| compound | symmetry | case | functional | volume [Å³/atom] | observed |
|---|---|---|---|---|---|
| Cu7Al | Fm-3m, cubic | - | SG4 | 11.7 | - |
| Pd5CuIn4 | P4/mmm, tetragonal | - | r2SCAN | 16.6 | - |
| Mo4Ir3Ni3 | P3m1, trigonal | - | MACE-MPA-0 (machine-learned potential) | 14.1 | - |
| LaPtGaSi | Cmcm, orthorhombic | - | rev-vdW-DF2 | 20.7 | - |
| TiZrSnS6 | R-3, rhombohedral | R-3-type order, 0% pairs of dissimilar atoms | rev-vdW-DF2 | 21.7 | - |
| hexagonal Laves phase YOs2 | - | (0001)-plane biaxial strain: +2.4% | PBEsol | 17.8 | - |
| VNbMoMn | P42/mmc, tetragonal | - | PBEsol | 14.0 | - |
| Zn3P2O8 | P-1, triclinic | -0.75% uniaxial deformation along [010] | PBEsol | 11.2 | unstrained Zn3P2O8 (C2/c): volume = 12.80 Å³/atom (diffraction) |
| β-CuCNS | R3m, rhombohedral | - | PBEsol | 16.7 | CuCNS (Pbca): volume = 16.53 Å³/atom (diffraction) |
| Bi6S2Te7 | C2/m, monoclinic | (100)-plane biaxial strain: -3% | rev-vdW-DF2 | 33.3 | - |
| PtNiCuAl | Pmmm, orthorhombic | - | PBEsol | 12.5 | - |
| Pt2MoS4Se2 | P-6m2, hexagonal | - | r2SCAN+rVV10 | 20.2 | - |